With DFT (r2SCAN), we obtain for In4SbP3 in P-43m a computed Eg of 0.34 eV.

Calculations on monoclinic AsLiSe2 in C2/m with DFT (r2SCAN) yield a computed Eg of 0.51 eV. Measurements on AsLiSe2 (Cc) find a band gap of 1.06 eV (powder).

Calculations on a 2D form of hexagonal germanium carbide in P6_3/mmc (5 monolayers) with DFT (LDA) yield a computed Eg of 0.56 eV.

Calculations on triclinic Pd4S4SeTe3 in P1 with HSEsol yield a computed Eg of 1.04 eV.

Calculations on rhombohedral ordered Ge0.25Sn0.75O2 in R3m with AM05 yield a computed Eg of 1.59 eV.

Calculations on monoclinic Hf4IrSi8Zr3 in Pm with AM05 yield a computed Eg of 0.00 eV.

With DFT-PBE, we obtain for the (100) surface of CdHg4S5 in I-4m2 (6.4 Å film) a computed Eg of 0.90 eV.

With hybrid DFT (HSE06), we obtain for the (10-10) indium nitride surface (6.1 Å thick film) a computed Eg of 1.36 eV. In experiments on bulk InN (P63mc), the band gap is 0.7 eV (approximate).